First-principles data

| Compound | Symmetry | Case | Theory | Remark | Result | experimental value |
|---|---|---|---|---|---|---|
| hexagonal Mg₃Y₃PtCuAl | P6̄ | - | DFT (r2SCAN) | - | mean atomic volume 22.2 Å³/atom | - |
| trigonal intermetallic Cs₃Na₃Bi₂ | P3m1 | - | hybrid DFT (HSE06) | - | mean atomic volume 46.3 Å³/atom | - |
| TiTaRu3Al3 | Pmm2 | - | DFT (r2SCAN) | - | unit-cell parameter a 3.178 Å; b-axis lattice constant 4.278 Å; c 8.712 Å; crystal density 8.593 g/cm3; mean NN distance 2.571 Å | - |
| Cr2RhCu | P4/mmm | - | DFT (r2SCAN) | - | mean atomic volume 13.3 Å³/atom | - |
| Fe3Pt2 | P-3m1 | on the lattice of Fe3Ni2 | DFT (LDA) | - | N(E) within ~0.2 eV of EF 1.270 states/eV per atom; electron spin polarization in an energy window around EF -44.68 %; maximum site-projected spin moment 2.485 Bohr magnetons | - |
| triclinic C₂₂H₈S₆ | P1̄ | at 0.5 GPa | rVV10 | doubtful: the cell isn't fully relaxed | mean atomic volume 11.6 Å³/atom | C22H8S6 (P-1) at ambient pressure: volume = 12.17 Å³/atom (298 K, diffraction) |
| C28H10F8Se4 | P21/c | on the lattice of C28H10F8S4 | rVV10 | doubtful | directionally averaged hole effective mass (harmonic mean) 1.429 m_0 | - |
| rhombohedral Zr₃Te₂Se | R32 | - | PET-OMat-S (machine-learned potential) | - | VRH shear modulus G 69.51 GPa; modulus of elasticity (Hill average) 171.2 GPa; elastic stiffness constant C11 159.4 GPa; elastic stiffness constant C12 58.19 GPa; elastic stiffness constant C13 78.49 GPa; elastic stiffness constant C33 228.3 GPa | - |
| hexagonal intermetallic TiCrIr₆ | P6̄m2 | - | SevenNet-0 (machine-learned potential) | - | elastic stiffness constant C44 58.74 GPa; νH 0.393; longitudinal sound speed in the polycrystalline material 4.519 km s⁻¹; polycrystalline shear wave velocity 1.901 km s⁻¹; Debye temperature derived from elastic moduli 263.9 K | - |
| tetragonal diiron boride (Fe₂B) | I4/mcm | - | PET-OMat-S (machine-learned potential) | - | mean atomic volume 9.0 Å³/atom | volume = 9.24 Å³/atom (diffraction) |
| monoclinic silica (SiO₂) | Cc | -0.75% biaxial strain in the (001) plane | non-SCC DFTB (tight binding) | - | mean atomic volume 14.1 Å³/atom | unstrained SiO2 (Cc): volume = 14.74 Å³/atom (diffraction) |
| orthorhombic intermetallic Ti₃Ga | Cmcm | - | BEEF-vdW | - | calculated band gap 0.00 eV | - |
| monoclinic Sn₅SSe₄ | C2/m | - | DFT-PBEsol | - | VRH shear modulus G 31.92 GPa; modulus of elasticity (Hill average) 80.64 GPa; νH 0.263; longitudinal sound speed in the polycrystalline material 4.045 km s⁻¹; polycrystalline shear wave velocity 2.294 km s⁻¹; Debye temperature derived from elastic moduli 257.1 K | - |
| rhombohedral intermetallic Hf₂V₃Os | R3̄m | - | SCAN | - | E_form -0.44 eV atom⁻¹ | - |
| trigonal VCrGaC (vanadium chromium gallium carbide) | P3m1 | P3m1 order with 33% unlike pairs | MACE-MPA-0 (machine-learned potential) | - | E_form -0.36 eV atom⁻¹ | - |
| monoclinic InAu₂Sb (indium gold antimonide) | P2₁/m | P21/m order with 60% unlike pairs | MACE-MPA-0 (machine-learned potential) | doubtful: it relaxed to a cell whose proportions differ from the given one's by over 8% | relative energy E_rel (reference: Pm ordering) 5.734 meV per atom | - |